formula	space group	case	lab value	functional	remark	volume [Å³/atom]
HgSeTe7Zn7	Pm	-1% uniaxial strain along [001]	-	r²SCAN	-	28.5
InGaAl2N4	P3m1	-	-	PET-OMAD-S (machine-learned potential)	-	11.9
ZrSiS (zirconium silicon sulfide)	P4/nmm	-	volume = 16.95 Å³/atom (diffraction)	GGA-PBEsol	-	16.5
AsBInSb	Pmm2	-	-	PET-MAD-S 1.6 (machine-learned potential)	doubtful: it relaxed to a cell whose proportions differ from the given one's by over 8%	22.6
Na2HgI4 (sodium mercury iodide)	I-4	+2% biaxial strain in the (001) plane	-	GGA-PBEsol	-	41.6
In2Ga3P5	R3m	at 6 GPa	-	PET-OMAD-S (machine-learned potential)	-	20.7
fluorite hafnium dihydride	Fm-3m	-	HfH2 (I4/mmm): volume = 8.79 Å³/atom (diffraction)	GGA-PBEsol	-	8.5
SnBr2	Pnma	-1.2% biaxial strain in the (001) plane	-	vdW-DF-C09	-	29.1